Calculated properties

BeFeNi2 (P4/mmm), +1.5% biaxial strain in the (001) plane by DFT (PBE) => cell length a 2.565 Å, lattice parameter c 6.208 Å, mass per unit volume 7.410 g/cm³, mean distance to the closest neighbouring atom 2.327 Å, minimum first-shell coordination distance d_min of Fe 2.522 Å, largest Fe–ligand distance in the first coordination shell 2.565 Å
CdZnSeTe (P3m1), +1.5% biaxial strain in the (10-10) plane by Stillinger-Weber (force field) => volume per atom 29 A^3/atom
GeAsSbSe4 (R3m) by PBE+D3(BJ) (remark: doubtful) => average DOS within approximately ±0.2 eV of the Fermi level 0.232 states/eV per atom
InAlSb2 (P3m1), (0001) in-plane biaxial strain of -0.5% by DFT (PBEsol) => frequency of the lowest Γ-point optical mode (negative values denote imaginary frequencies) 35.74 cm⁻¹
cubic Na3SbSe4, (001) in-plane biaxial strain of +1% by MACE-MPA-0 (machine-learned potential) => strain energy per atom 0.624 meV/atom, average in-plane normal stress (+ tensile, − compressive) 0.362 GPa
MgCuBi (P4/nmm) by r2SCAN+D4+SOC => average DOS within approximately ±0.2 eV of the Fermi level 0.179 states/eV per atom
PbZnSeTe (R3m) by vdW-DF (remark: doubtful: the cell is unstable against strain in DFT) => stiffness matrix element C11 31.20 GPa, stiffness matrix element C12 42.54 GPa, stiffness matrix element C13 6.79 GPa, stiffness matrix element C33 20.95 GPa, stiffness matrix element C44 -11.55 GPa
high quartz (SiO2), (10-10) in-plane biaxial strain of +3% by DFT (PBE) => volume per atom 14 A^3/atom; vs observed: unstrained SiO2 (P6222): volume 13.23 Å³/atom (diffraction)